Calculations on the (100) surface of CsTl4I5 [Immm] (9.9 Å film) with PBEsol yield a specific surface energy of 0.1 J m⁻².
With r²SCAN, we obtain for neutral Vac(S) (site 4 of 6) in Cd4HgMgS6 [Cm, #8] (36-atom supercell, elemental reference states) a formation energy of 2.2 eV.
Calculations on ordered In0.2Ga0.8As0.8Sb0.2 [Cm, #8] with r²SCAN yield a formation energy from the elements of -0.4 eV atom⁻¹.
Calculations on the (010) surface plane of C2Hf3N3Ti2 [Imm2, #44] (6.7 Å thick) with HSE06 yield an average DOS within approximately ±0.2 eV of the Fermi level of 0.219 states/eV per atom.
Calculations on the (001) surface of Ba4AgGe [C2/c] (9.2 Å film) with r²SCAN yield an average DOS within approximately ±0.2 eV of the Fermi level of 0.911 states/eV per atom.
Calculations on ScRhPtZn [F-43m] with PET-MAD-S 1.6 (machine-learned potential) yield a cell volume per atom of 15 Å^3/atom.
With r²SCAN, we obtain for a neutral Cr vacancy in CrNiN2 [I-42d] (32-atom cell, from the pure elements) (remark: doubtful: it includes the strain energy of another functional's geometry) a formation energy of 4.8 eV.
Calculations on the (100) surface plane of GePtS [Pca21, #29] (5.9 Å thick) with HSE06 yield a calculated minimum direct energy gap of 2.119 eV.
When AgAlTe2 (I-42d) is measured, the volume is 29.31 Å³/atom (diffraction). With HSE06, we obtain for AgAlTe2 [P21/c] a cell volume per atom of 30 Å^3/atom.
With PBEsol, we obtain for Fe(Ni) in NiPdZn5 [P4/mmm, #123] (1 of 4 replaced) (remark: doubtful) a total magnetic moment per cell of 1.244 μB.
Calculations on SSeTeZn3 [Imm2, #44] with PBEsol yield a lowest q = 0 optical phonon frequency ν_opt (minus sign if imaginary) of 55.30 1/cm.
Calculations on Si(Ge) (site 1 of 2) in As3CuGe2 [Cc, #9] (1 of 12 replaced) with TM (remark: doubtful: it includes the strain energy of another functional's geometry) yield a substitution energy of -0.1 eV.
With WC, we obtain for neutral Vac(Li) (6-fold site) in CdLi4P2 [R-3m, #166] (periodic cell with 28 atoms) (remark: doubtful) a total magnetic moment per cell of 0.257 μB and a highest spin magnetic moment among all atomic sites of 0.025 μB.
Calculations on the (11-20) surface plane of F6KP [R-3, #148] (11.0 Å thick) with PET-MAD-S 1.6 (machine-learned potential) yield a specific surface energy of 0.1 J m⁻².
With r2SCAN-L, we obtain for Pb substituting for Ta in TaMoN [P4/nmm] (1 in 8) an average DOS within approximately ±0.4 eV of the Fermi level of 0.329 states/eV per atom.
Calculations on Nb(Ta) in GaSbTa6 [Pm-3, #200] (1 of 24 replaced) with PBEsol yield an average DOS within approximately ±0.4 eV of the Fermi level of 0.975 states/eV per atom.
Calculations on the (100) surface plane of RuSi3Th [I4mm, #107] (6.3 Å thick) with r²SCAN yield an average DOS within approximately ±0.2 eV of the Fermi level of 0.372 states/eV per atom.
Calculations on Ag2SbSc [P4/mmm, #123] with r2SCAN-L yield an average DOS within approximately ±0.4 eV of the Fermi level of 0.301 states/eV per atom.
Calculations on Y5Ge3 [P63/mcm] with N12 yield an average DOS within approximately ±0.4 eV of the Fermi level of 0.665 states/eV per atom.
Calculations on W(Ta) in HfSeTa [P4/nmm, #129] (1 of 8 replaced) with r2SCAN+D3(BJ) yield a substitution energy of 0.2 eV.
Calculations on the (100) surface plane of Au2InLu2 [P4/mbm, #127] (7.7 Å thick) with HSE06 (remark: doubtful: it includes the strain energy of another functional's geometry) yield a specific surface energy of 1.3 J m⁻².
With HISS, we obtain for Te(Se) (site 2 of 2) in ordered HgS0.75Se0.25 [P3m1, #156] (1 of 6 replaced) a calculated width of the largest electronic gap close to EF of 0.373 eV and a calculated occupied-unoccupied gap of 0.373 eV.
With PBEsol, we obtain for MgSc2Pt2 [P4/mbm] a formation energy from the elements of -1.0 eV atom⁻¹.
Calculations on Ga(Sn) in Au2SnU [R-3m, #166] (1 of 8 replaced) with PBEsol yield a substitution energy of 0.2 eV.
Calculations on Sn(P) (site 3 of 3) in In7NP6 [Cm, #8] (1 of 12 replaced) with rVV10 (remark: doubtful: it includes the strain energy of another functional's geometry) yield a substitution energy of 1.5 eV.
With r2SCAN+D3(BJ)+SOC, we obtain for ordered PtS1.5Se0.5 [Cm, #8] a cell volume per atom of 19 Å^3/atom.
Calculations on FrNa2P [Pmmn, #59] with HSE06 yield a cell volume per atom of 33 Å^3/atom.
With r2SCAN+D4, we obtain for a nanosheet of SSb2Se2 [R-3m, #166] (2L) a cleavage energy of 0.3 J m⁻².
With TM, we obtain for neutral Vac(Sb) (site 3 of 5) in ordered Ga0.4Al0.6P0.5Sb0.5 [P1, #1] (periodic cell with 40 atoms) (remark: doubtful) a total magnetic moment per cell of 0.111 μB and a highest spin magnetic moment among all atomic sites of 0.014 μB.
With HISS, we obtain for the (100) surface plane of MnSe4SiTl2 [I-42m, #121] (11.9 Å thick) (remark: not the ground state) a calculated bandgap energy of 1.3 eV.
With r2SCAN+SOC, we obtain for Pt(Ag) in AgCa2In [Fm-3m, #225] (1 of 8 replaced) an average DOS within approximately ±0.4 eV of the Fermi level of 0.587 states/eV per atom.
Calculations on a nanosheet of MoTe2 with MGGAC yield an E_vac − E_CBM of 4.2 eV.